Simulation summary

TlEr3Te2 [C2/m], temperature: 300 by r²SCAN+rVV10 → share of the heat-carrying phonons' scattering that is by four-phonon collisions at 300 K by the Boltzmann equation in r2SCAN 10.3 %, free path beyond which half of the heat is carried at 300 K by the Boltzmann equation in r2SCAN 36.2 nm
LaIr5 [P6/mmm, hexagonal] by optB86b-vdW → volume 17.8 Å³ per atom [experimental value: volume 17.68 Å³/atom (diffraction)]
RbMgNiF6 [Imma, orthorhombic] by r²SCAN+U → calculated band gap 1.28 eV
KVO2(SO4) [P2_12_12_1, orthorhombic] by r²SCAN+U → density 2.89 g/cm³, energy above competing phases -4 meV/atom
Ag2WSe4 [I-42m, tetragonal] by a photodiode's simulation (drift-diffusion, with HSE06's gap and carriers and r²SCAN+rVV10's spectrum) → bandwidth-efficiency product 0.00 GHz
LuVO3 [Pnma, orthorhombic] by r2SCAN → density 8.36 g/cm³, energy above competing phases -13 meV/atom, cohesive energy 6.77 eV/atom
Pd3Ge4 [R-3m] by r2SCAN → spread of the superconducting gap over the Fermi surface in r2SCAN, with any correction for spin-orbit coupling 54 %, London penetration depth without defects in r2SCAN, with any correction for spin-orbit coupling 45 nm, coherence length without defects in r2SCAN, with any correction for spin-orbit coupling 86 nm, product of λ and the phonons' mean square energy in r2SCAN, with any correction for spin-orbit coupling 120 meV², logarithmic mean energy of the phonons that couple 6.8 meV
CaZn2P2 [P-3m1, trigonal] by r²SCAN+rVV10 → energy of formation -0.84 eV per atom
YNiSi2 [Cmcm], (001) surface, no spin by r2SCAN → surface energy 1.47 J/m²
LiLuTeS [P3m1], temperature: 300, mass of: Li, mass: 107.9 by Boltzmann equation in r²SCAN+rVV10, with Li's mass set to 107.9 → share of the lattice thermal conductivity that is tunnelling between modes at 300 K by the Boltzmann equation in r2SCAN, with one element's mass changed 1.78 %, share of the heat-carrying phonons' scattering that is by four-phonon collisions at 300 K by the Boltzmann equation in r2SCAN, with one element's mass changed 10.0 %, free path beyond which half of the heat is carried at 300 K by the Boltzmann equation in r2SCAN, with one element's mass changed 61.2 nm, lattice thermal conductivity along a at 300 K by the Boltzmann equation in r2SCAN, with one element's mass changed 4.13 W/(m K), lattice thermal conductivity along b at 300 K by the Boltzmann equation in r2SCAN, with one element's mass changed 4.13 W/(m K), lattice thermal conductivity along c at 300 K by the Boltzmann equation in r2SCAN, with one element's mass changed 2.03 W/(m K)
Rb2Sb4S7 [P21/c] by HSEsol → electronic permittivity 6.99, lowest optical vibration at Γ -45 cm⁻¹, highest vibration at Γ, with the longitudinal shift 362 cm⁻¹
MgNi4O6 [Cmcm, orthorhombic] by r²SCAN+DMFT at 600 K with no U on the anions → weight of the conductivity under 0.5 eV by DMFT, as a share of the bands' 29 %, daylight transmittance of a metal's 10 nm film by DMFT 64 %, solar absorptance of a flat surface by DMFT 63.9 %, absorption coefficient at 5000 nm by DMFT 16.9 per μm, reflectance at 5000 nm by DMFT 74 %, paramagnet's gap in DMFT's optics 0.0 eV